compound, symmetry, system, theory, remark, result, measured
monoclinic Fe6ZnGe, "P2/m, no. 10", -, WC, -, net magnetic moment 1.7 μB per atom, -
orthorhombic BN, "Fmm2, no. 42", -, PBE, -, calculated smallest direct gap 4.483 eV, "BN (hexagonal (h-BN), P63/mmc): smallest direct gap 6.4 eV (film, 300 K, photocurrent spectroscopy)"
trigonal TiCrN2, "P-3m1, no. 164", -, rSCAN, -, density of states within about 0.4 eV of the Fermi level 0.312 states/eV per atom; spin polarisation near the Fermi level 6.08 %; largest spin moment on one atom 2.814 μB, -
orthorhombic SnGeO4, "Cmmm, no. 65", uniaxially strained by +1.5% along [001], GW (G₀W₀@PBE), -, calculated smallest direct gap 2.413 eV, -
tetragonal Co3Pt2Cu3, "P-4m2, no. 115", uniaxially strained by +1.5% along [001], PBEsol, -, "density of states within about 0.2 eV of the Fermi level 1.082 states/eV per atom; spin polarisation near the Fermi level -63.59 %; largest spin moment on one atom 1.760 μB; energy relative to the unstrained cell 1.008 meV/atom; uniaxial stress, positive in tension 2.214 GPa", -
anatase TiO2, "I41/amd, no. 141", "-3% (100) biaxial strain, out-of-plane dimension fixed", Buckingham (force field), without LO-TO splitting, highest zone-center phonon frequency 985 cm⁻¹, "unstrained TiO2 (anatase, I41/amd): highest zone-centre phonon 639 cm⁻¹ (powder, Raman)"
rhombohedral CdHg4S5, "R3m, no. 160", -, r2SCAN, doubtful: the gap is so narrow that the bands may be crossed or inverted, calculated smallest direct gap 0.077 eV, -
trigonal Al5InSb6, "P31m, no. 157", -, r2SCAN, doubtful, static dielectric constant 12, -